Simulation summary

When a neutral Pd vacancy in Na2PdS2 in Cmc21 is calculated with r²SCAN+rVV10, the change in net magnetic moment per vacancy is 0.00 μB. We ran r²SCAN+rVV10 on Ta3SeI7 in P63mc and found that its bulk elastic modulus is 32 GPa. When LiPd2Bi2 in Immm is calculated with r2SCAN, the shear modulus G is 20 GPa and the Young's modulus is 56 GPa. When the Mg3WO6 (10-1) surface in P21/c, monoclinic is calculated with r2SCAN, the IP is 7.7 eV. We ran r²SCAN+rVV10 on LaNiIn in P-62m, hexagonal and found that its density ρ is 7.86 g/cc, its formation energy ΔEcp relative to the most competing phases is 38 meV per atom, its atomization energy per atom is 4.43 eV atom⁻¹ and its Fermi-level density of states is 0.92 per eV per atom. We ran r²SCAN, with faces that a learned potential relaxed and DFT didn't on h-yttrium indium oxide and found that its formation energy of a 5 nm nanoparticle from MLIP-relaxed slabs (no DFT relaxation) is -2.695 eV atom⁻¹. When interstitial F in Bi2Mg4O9 in P-3c1, trigonal is calculated with the study of a defect (r²SCAN, against HSE06's band edges), the formation energy of the defect with the Fermi level at mid-gap, under growth conditions that favour it is 2.42 eV and the energy to form the interstitial from its elemental reservoir at a mid-gap Fermi level is -0.42 eV. We ran HSEsol on Ag16In15SbSe16S16 in C2, monoclinic and found that its mean atomic volume is 25 Å^3/atom. We ran r2SCAN on the Nb4Au (010) surface in Fmmm, orthorhombic and found that its vacuum work function is 4.5 eV. We ran r²SCAN+rVV10 on silver tantalate (AgTaO3) in C2/m, monoclinic and found that its mean atomic volume is 14 Å^3/atom. As measured, AgTaO3 (R3c) has a volume of 12.10 Å³/atom (diffraction). When TiSnO4 in Cmmm, orthorhombic is calculated with HSE06, the Heyd–Scuseria–Ernzerhof (HSE06) bulk modulus B is 227 GPa, the shear modulus (HSE06) is 114 GPa and the Young's modulus E from the HSE06 hybrid functional is 292 GPa. When Er3Zr2Sn4 in P21/c, monoclinic (NSP calculation) is calculated with r2SCAN, the formation energy per atom is -0.7 eV atom⁻¹. When Ta3S4 in P-3m1, trigonal is calculated with r2SCAN, the bulk elastic modulus is 57 GPa. We ran r2SCAN on NaLuTi2O6 in Pmn21, orthorhombic and found that its density ρ is 6.01 g/cc, its formation energy ΔEcp relative to the most competing phases is 1 meV per atom and its atomization energy per atom is 6.48 eV atom⁻¹. When NiSn(BO3)2 in P2/c, monoclinic is calculated with r²SCAN+U, the maximum on-site magnetic moment is 1.73 μB, the spontaneous magnetization is 0.00 T and the energy gain of the FM state over the most stable alternative spin configuration is -4 meV per magnetic atom. We ran r²SCAN+U on La24ScTi7O48 in Cm, monoclinic and found that its density ρ is 5.76 g/cc and its formation energy ΔEcp relative to the most competing phases is 73 meV per atom. When Rb2HfSi3O9 in P63/m is calculated with r²SCAN+rVV10, the density ρ is 4.43 g/cc, the formation energy ΔEcp relative to the most competing phases is -29 meV per atom and the atomization energy per atom is 6.36 eV atom⁻¹. When CuCd2AlTe4 in Pmn21 is calculated with HSE06+D3, the calculated direct band gap is 2.05 eV, the calculated electronic band gap Eg with SOC included is 1.79 eV, the density ρ is 5.77 g/cc and the formation energy ΔEcp relative to the most competing phases is 14 meV per atom. We ran HSE06 on Sr16LaSc31O64 in Cm, monoclinic and found that its calculated electronic band gap Eg with SOC included is 4.46 eV. We ran r²SCAN+rVV10 on tetragonal zinc orthotitanate and found that its total magnetic moment per atom is 0.0 Bohr magnetons per atom. When the (10-2) surface of Ca3TeO6 in P21/c is calculated with HSE06, as a correction to r²SCAN+rVV10 (remark: about 1.8 eV more on a face of like energy), the HSE06 ionisation potential (IP) is 5.71 eV and the electron affinity χ of the lowest-energy surface calculated with HSE06 is 0.18 eV. We ran r2SCAN on the (10-11) surface plane of rhodium monoboride (RhB) in P63/mmc, hexagonal and found that its surface energy per unit area is 2.0 J m-2. When Mg3Ir5B2 in Pbam, orthorhombic is calculated with r2SCAN, the formation energy per atom is -0.5 eV atom⁻¹. We ran r2SCAN on the (100) surface plane of padmaite (BiPdSe) and found that its adsorption energy of the undissociated H2S molecule with the r²SCAN meta-GGA is -0.35 eV. When Sr2Mn3O8 in R-3m, rhombohedral is calculated with r2SCAN, the calculated band gap is 2.0 eV. We ran r2SCAN on sodium trititanate (Na2Ti3O7) in P21/m, monoclinic and found that its elongation of the crystal's equilibrium form is 1.21, its flatness of the equilibrium crystal habit is 1.41, its Wulff area fraction of the main facet family is 39 %, its weighted surface energy γ̄ (Wulff shape) is 0.64 J m-2, its 5 nm particle formation energy is -2.949 eV atom⁻¹ and its particle sphericity from the Wulff construction is 0.82. We ran r²SCAN+rVV10 on RaSr3Ti4O12 in Im-3m, cubic and found that its density ρ is 5.95 g/cc, its formation energy ΔEcp relative to the most competing phases is 15 meV per atom and its atomization energy per atom is 6.54 eV atom⁻¹. We ran r2SCAN on Mn3C2 in R-3c, rhombohedral and found that its shear modulus G is 109 GPa and its Young's modulus is 283 GPa. When defect chalcopyrite ZnGa2Te4 in I-4 is calculated with an optimally tuned hybrid (PBE-based, with a spin-orbit correction), the calculated band gap indirectness (E_dir − Eg) from the optimally tuned hybrid is 0.19 eV. We ran r²SCAN+rVV10 on CuCrP2Te6 in C2 (remark: the magnetic order is undecided) and found that its maximum on-site magnetic moment is 3.03 μB, its spontaneous magnetization is 0.00 T and its energy gain of the FM state over the most stable alternative spin configuration is -1 meV per magnetic atom. When the Fe11Si5 (110) surface in Pm-3m, cubic is calculated with BEEF-vdW, on RPBE's structures, the BEEF-vdW oxygen adsorption energy E_ads is -0.76 eV. When Ca3Bi2Ge3O12 in P21/m, monoclinic is calculated with r2SCAN, the self-trapped hole (STH) binding energy is 0.82 eV and the STH level depth is 2.12 eV.